First-principles data

open-framework Si (Si24) [Cmcm], +0.5% biaxial strain in the (010) plane by LDA (remark: without LO-TO splitting) → top optical phonon 529 cm⁻¹ [lab value: unstrained Si (Fd-3m): highest zone-centre phonon = 521 cm⁻¹ (at room temperature, by Raman spectroscopy)]
KCoO2 [P4/nmm], -2% biaxial strain in the (001) plane by B3LYP (remark: not the ground state; without LO-TO splitting) → top optical phonon 781 cm⁻¹
In3Al2As5 [R3m], at 3 GPa by PBEsol (remark: without LO-TO splitting) → top optical phonon 375 cm⁻¹
SrAu2O2 [I41/amd] by LDA+U (remark: without LO-TO splitting) → top optical phonon 575 cm⁻¹
AgBiF4 [I4_1/amd], +0.8% biaxial strain in the (001) plane by PET-MAD-S 1.6 (machine-learned potential) (remark: without LO-TO splitting) → top optical phonon 419 cm⁻¹
K2CaH3F [Immm], +1% biaxial strain in the (001) plane by PBEsol+D4 (remark: without LO-TO splitting) → top optical phonon 1242 cm⁻¹
Pb3SnS4 [P4/mmm] by vdW-DF (remark: without LO-TO splitting) → top optical phonon 210 cm⁻¹
MgIr3 [Imm2] by HSE06 (remark: without LO-TO splitting) → top optical phonon 345 cm⁻¹
In5GaS8 [I-4], -2% uniaxial strain along [110] by PET-OMAD-S (machine-learned potential) (remark: doubtful: this method may have relaxed the cell to another structure than the given one; without LO-TO splitting) → top optical phonon 326 cm⁻¹
Zr2WIn [P4/mmm] by PBEsol (remark: without LO-TO splitting) → top optical phonon 221 cm⁻¹
In5P2AsBi2 [R3m] by r2SCAN (remark: without LO-TO splitting) → top optical phonon 311 cm⁻¹
In5AlAs3Bi3 [P3m1], on the lattice of In5AlAs3Sb3 by r2SCAN (remark: without LO-TO splitting) → top optical phonon 359 cm⁻¹
Sc2NiAg [Fm-3m] by PBEsol (remark: without LO-TO splitting) → top optical phonon 240 cm⁻¹
RhAl3 [Pm-3n] by rVV10 (remark: without LO-TO splitting) → top optical phonon 555 cm⁻¹
CaCdSi [P6_3/mmc] by HSE06 (remark: without LO-TO splitting) → top optical phonon 292 cm⁻¹
ScAl4As5 [I-4] by SevenNet-l3i5 (machine-learned potential) (remark: without LO-TO splitting) → top optical phonon 330 cm⁻¹
Na2CaGeCl6 [R3] by PBEsol (remark: without LO-TO splitting) → top optical phonon 240 cm⁻¹
Pb2Ge7Si3 [P3m1] by PBEsol (remark: without LO-TO splitting) → top optical phonon 432 cm⁻¹
Si5C2Ge3 [R3m], at 6 GPa by PBEsol (remark: without LO-TO splitting) → top optical phonon 739 cm⁻¹
MgZn5O6 [P-3m1], at 3 GPa by PBEsol (remark: without LO-TO splitting) → top optical phonon 604 cm⁻¹
RbPbTlBr6 [P312], -0.75% biaxial strain in the (11-20) plane by r2SCAN (remark: without LO-TO splitting) → top optical phonon 145 cm⁻¹
SrCuP [P6_3/mmc] by PET-MAD-S 1.6 (machine-learned potential) (remark: without LO-TO splitting) → top optical phonon 248 cm⁻¹
LaTeF [P4/nmm] by SOGGA (remark: without LO-TO splitting) → top optical phonon 263 cm⁻¹
TiPt2S3Se3 [Cm], -1.5% biaxial strain in the (001) plane by r2SCAN+D3(BJ) (remark: without LO-TO splitting) → top optical phonon 408 cm⁻¹